Calculated properties

Si2SeS2 (Cc) / MACE-MPA-0 (machine-learned potential) / isotropic shear modulus μ (Hill approximation) 6.92 GPa / isotropic Young's modulus in the Voigt–Reuss–Hill (VRH) scheme 17.49 GPa / Poisson's ratio (Voigt–Reuss–Hill average) 0.263 / isotropic aggregate VP 3.179 km/s / transverse acoustic velocity vT in polycrystalline form 1.803 km/s / Debye temperature ΘD from the average sound velocity 189.8 K
NaInW2O8 (sodium indium tungstate) (P-3m1) / r2SCAN meta-GGA / enthalpy of formation -2.20 eV atom⁻¹
MgHg2Zn3Te6 (P3m1) / r2SCAN meta-GGA / enthalpy of formation -0.49 eV atom⁻¹
PtSnTe3S (P3m1) / r2SCAN+D3(BJ) / enthalpy of formation -0.35 eV atom⁻¹
Mg4NbBiN6 (Cm) / r2SCAN meta-GGA / volume per atom 13.8 Å^3/atom
TiCoGe (P63/mmc) / HSE06 hybrid DFT / elastic modulus C44 70.79 GPa / Poisson's ratio (Voigt–Reuss–Hill average) 0.311 / isotropic aggregate VP 6.231 km/s / transverse acoustic velocity vT in polycrystalline form 3.264 km/s / Debye temperature ΘD from the average sound velocity 462.2 K
CsBeAs (P4/nmm) / GW (G0W0 from PBE) / theoretical smallest valence-to-conduction band gap at the same k-point 1.333 eV
V2MoFe (Fm-3m) / HSE06 hybrid DFT (remark: doubtful) / average Fermi velocity 3.591 10⁵ m/s
La2Ru3Pt (R-3m) / DFT (PBEsol) (remark: without LO-TO splitting) / top zone-centre optical mode 235 cm⁻¹
MgRuIn (Pmmm) / DFT (PBEsol) / bulk elastic modulus 95 GPa
Ir2SbAsSe2 (P21), uniaxially strained by -0.75% along [001] / HSE06 hybrid DFT / theoretical band gap Eg 1.75 eV
RuIr2 (I4/mmm) / LDA+SOC / D(E) averaged from about 0.2 eV below to about 0.2 eV above EF 0.859 states/eV per atom / average Fermi velocity 5.969 10⁵ m/s
TaPd2 (Immm), (001)-plane biaxial strain: +2.4% / PET-OMat-S (machine-learned potential) / volume per atom 16.3 Å^3/atom [expt.: unstrained TaPd2 (Immm): volume 15.36 Å³/atom (diffraction)]
BaSrLuBiO6 (F-43m) / r2SCAN meta-GGA / CBM effective mass 0.32 m_e
SrCa (R-3m) / DFT (PBEsol) / enthalpy of formation 0.02 eV atom⁻¹
RhNiCu2 (Fm-3m) / DFT (PBEsol) / theoretical band gap Eg 0.00 eV
WCu4 (I4/mmm) / PBEsol+SOC (remark: doubtful) / D(E) averaged from about 0.2 eV below to about 0.2 eV above EF 0.455 states/eV per atom
HfSi2C3 (P3m1) / TASK / theoretical band gap Eg 1.48 eV
AlNbO4 (Pnc2), +2.4% uniaxial strain along [100] / DFT (PBEsol) / strain energy Es 5.455 meV/atom / uniaxial normal stress (compression negative) 7.255 GPa
Hf2SnN (P63/mmc), with the lattice vectors of Hf2GeN / TM / D(E) averaged from about 0.2 eV below to about 0.2 eV above EF 0.360 states/eV per atom
AgNCO (Cmcm) / rVV10 (remark: without LO-TO splitting) / top zone-centre optical mode 2092 cm⁻¹
CaAuSi (P-6m2) / optPBE-vdW / enthalpy of formation -0.67 eV atom⁻¹
Sn4S2SeTe (C2/m) / r2SCAN+SOC (remark: doubtful: it includes the strain energy of another functional's geometry) / enthalpy of formation -0.34 eV atom⁻¹
LaAgCdP2 (P3m1) / DFT (PBEsol) / Debye temperature ΘD from the average sound velocity 292.1 K